DFT results

Compound & Symmetry & Theory & Volume [Å³/atom] & measured \\
\hline
Na$_2$Mn$_2$S$_3$ & C2/c & r²SCAN & 21 & - \\
HfSiO4 & I41/amd & r2SCAN0 & 11 & volume = 10.73 Å³/atom (diffraction) \\
Cu$_2$CdSnSe$_3$S & Cm & HSE06+D3 & 23 & - \\
Co$_{21}$Ge$_2$B$_6$ & Fm-3m & r²SCAN & 10 & - \\
Gd$_3$NSe$_3$ & Pnma & r2SCAN+rVV10 & 24 & - \\
Sc2FeRh5B2 & P4/mbm & r²SCAN & 13 & volume = 13.13 Å³/atom (diffraction) \\
Sc$_3$MgCd$_4$ & I4/mmm & r²SCAN & 21 & - \\
Cu$_2$GaAlS$_4$ & I-4 & r²SCAN & 18 & - \\